[LDA] tetragonal FeSe (P4/nmm), isolated sheet, 3L (remark: doubtful): work function = 4.38 eV [expt.: FeSe (P4/nmm): work function = 5.05 eV (on the (001) face, by laser photoemission, on a cleaved crystal)]
[AM05] cubic CoAuCuIn (F-43m) (remark: doubtful): spin polarization near EF = -43.65 %, largest local magnetic moment (spin contribution) = 0.808 Bohr magnetons
[PBEsol] hexagonal Ti6BSi2 (P-62m): V/N = 14.3 Å^3/atom [expt.: volume = 14.86 Å³/atom (diffraction)]
[rev-vdW-DF2] monoclinic Ga2S2Se(010) (Cc), slab thickness = 13.1 Å (remark: doubtful: it includes the strain energy of another functional's geometry): γ_surf = 0.55 J m⁻²
[SCAN] monoclinic Al2AsSb (P2), substitutional Sn impurity at the Al site (Sn_Al) (site 2 of 2), 1 out of 12 (remark: doubtful: it includes the strain energy of another functional's geometry): substitutional energy = 1.56 eV
[PBE] tetragonal LaPdRuSn2(100) (I-4m2), slab thickness = 4.5 Å: γ_surf = 0.83 J m⁻²
[r2SCAN] α-GeTe(11-20) (R3m), slab thickness = 4.2 Å (remark: doubtful: it includes the strain energy of another functional's geometry): γ_surf = 0.22 J m⁻²
[PBE] rammelsbergite (NiAs2), (100) slab, slab thickness = 4.7 Å: γ_surf = 1.28 J m⁻²
[PET-OMat-S (machine-learned potential)] orthorhombic SnPb2Se2Te (Immm): ΔHf = -0.46 eV/atom
[r2SCAN] Ge2N2O (Cmc21), (110) surface, 14.8 Å film: electron affinity χ = 4.23 eV
[PBE+D3(BJ)] monoclinic SnPtS4 (P2/m), isolated sheet, 3L: energy of cleavage = 0.44 J m⁻²
[PBEsol] C49-TiSi2(001), slab thickness = 8.9 Å: work function = 4.55 eV [expt.: TiSi2 (Fddd): work function = 4.53 eV (photoemission in ultrahigh vacuum)]
[LDA] WC-type MoN: density of states within about 0.2 eV of the Fermi energy = 0.556 states/eV per atom, mean carrier speed at the Fermi energy = 6.168 10⁵ m/s
[r2SCAN] monoclinic MgHfTiO5 (C2/m) (remark: doubtful: it includes the strain energy of another functional's geometry): ΔHf = -3.47 eV/atom
[LDA] rhombohedral YScIn2N4 (R3m), substitutional Ba impurity at the Y site (Ba_Y), 1 out of 4 (remark: doubtful: it includes the strain energy of another functional's geometry): substitutional energy = 5.80 eV
[LDA] cubic Sn(110) (Fm-3m), slab thickness = 3.4 Å: work function = 4.14 eV [expt.: Sn (white tin, I41/amd): work function = 4.4 eV]